Simulation summary

Ti5RhPt4 (P4/mmm) | r2SCAN meta-GGA | volume: 15.2 Å³ per atom
ordered Rb$_{0.375}$K$_{0.625}$Cl (#166) | r²SCAN+rVV10 | volume: 32.1 Å³ per atom
Cu2Al (P-3m1) | r2SCAN meta-GGA | volume: 12.3 Å³ per atom
Na4OsN3 (Cc) | r2SCAN meta-GGA | volume: 16.1 Å³ per atom
MoTiInO$_6$ (#102) | r²SCAN+U | volume: 11.5 Å³ per atom
Zr6ZnGa (Pm-3) | r2SCAN meta-GGA | volume: 20.7 Å³ per atom
BeRh$_4$Si$_2$ (#123) | r2SCAN meta-GGA | volume: 12.7 Å³ per atom
K$_3$Fe$_2$P$_3$O$_{12}$ (#15) | r²SCAN+U | volume: 14.2 Å³ per atom
Rh$_4$ZrCa (#216) | r2SCAN meta-GGA | volume: 16.8 Å³ per atom
HgTlNa$_2$F$_8$ (#2) | r2SCAN meta-GGA | volume: 13.4 Å³ per atom
Hf2AuGa3 (Cm) | r2SCAN meta-GGA | volume: 17.5 Å³ per atom
SnMn$_2$CeO$_6$ (#146) | r²SCAN+U | volume: 12.8 Å³ per atom
Tc$_3$K$_2$Se$_6$ (#15) | r2SCAN meta-GGA | volume: 24.6 Å³ per atom
C4H20B6N2O14 (P-1) | r²SCAN+rVV10 | volume: 8.0 Å³ per atom [experimental value: volume 8.29 Å³/atom (120 K, diffraction)]
TiCe$_2$Rb$_2$S$_6$ (#12) | r²SCAN+rVV10 | volume: 28.8 Å³ per atom
ULi$_2$S$_4$ (#74) | r2SCAN meta-GGA | volume: 21.6 Å³ per atom
Al$_3$OsY$_{10}$ (#194) | r2SCAN meta-GGA | volume: 27.6 Å³ per atom
ordered BaHg$_{0.5}$Cd$_{0.5}$Pb (#156) | r2SCAN meta-GGA | volume: 34.1 Å³ per atom
NbTiHf (#12) | r2SCAN meta-GGA | volume: 19.2 Å³ per atom
Sr$_2$GeSe$_3$ (#15) | r²SCAN+rVV10 | volume: 28.4 Å³ per atom
Ga$_2$NiMg$_8$ (#12) | r2SCAN meta-GGA | volume: 19.3 Å³ per atom
SnGa$_2$ (#227) | r2SCAN meta-GGA | volume: 21.1 Å³ per atom
NaTlHgS2 (C2/m) | r²SCAN+rVV10 | volume: 26.4 Å³ per atom
Ba2Ca7 (P-31m) | r2SCAN meta-GGA | volume: 47.5 Å³ per atom
Zn$_3$CuPt$_4$La$_2$ (#115) | r2SCAN meta-GGA | volume: 18.9 Å³ per atom
RbAgCuF6 (C2, monoclinic) | r2SCAN meta-GGA | volume: 17.5 Å³ per atom
ZnAg$_3$K$_3$F$_8$ (#166) | r2SCAN meta-GGA | volume: 17.0 Å³ per atom
Cs$_2$SiTe$_4$ (#12) | r²SCAN+rVV10 | volume: 43.0 Å³ per atom
Al$_2$AuBa (#160) | r2SCAN meta-GGA | volume: 26.6 Å³ per atom
AlMgRbS$_3$ (#63) | r2SCAN meta-GGA | volume: 24.3 Å³ per atom
CuPtSc (#63) | r2SCAN meta-GGA | volume: 15.5 Å³ per atom
breathing pyrochlore Cr$_4$InLiS$_8$ | r2SCAN meta-GGA | volume: 18.9 Å³ per atom